At the PET-OMat-S (machine-learned potential) level, PtS2Se2Sn (space group Imm2, #44) (remark: without LO-TO splitting) shows a highest phonon wavenumber at q = 0 (without LO–TO splitting) of 304 cm-1. At the EAM (force field) level, 4H-copper (space group P63/mmc, #194) shows a mean atomic volume of 11.8 Å³ per atom. Experiment gives Cu (Fm-3m) a volume of 11.81 Å³/atom (diffraction). According to hybrid DFT (HSE06), ordered Ga0.75Al0.25P0.75Sb0.25 (space group Amm2, #38) has a m_e* of 0.31 m_e. At the DFT (PBEsol) level, Mg3Hf5Zr (space group Cm) shows a N(E) within ~0.4 eV of E_F of 0.700 states/eV per atom, a Hill shear modulus of 51.52 GPa, an E_Hill of 127.2 GPa, a highest Γ-point phonon frequency of the simulation cell of 243.8 cm-1, a ΔH_mix relative to MgZr2 (R-3m) and MgHf2 (R-3m) of 0.898 meV/atom and a Poisson's ratio (Voigt–Reuss–Hill average) of 0.235. At the DFT (PBEsol) level, ClKO2Se (space group P21/m, #11) shows a static ε_r of 34.2. At the DFT (LDA) level, NaCl-type indium(III) phosphide (remark: doubtful) shows a N(E) within ~0.4 eV of E_F of 0.489 states/eV per atom. According to rev-vdW-DF2, HfSSe3Sn (space group P3m1, #156) has a m_e* of 0.39 m_e. According to r2SCAN+D3(BJ), IGZO (InGaZnO4) (space group R3m, #160) (-4.5% uniaxial strain parallel to [11-20]) has a computed direct gap E_g,dir of 1.700 eV. In the lab, unstrained InGaZnO4 (R-3m) shows a band gap of 3.5 eV (single crystal).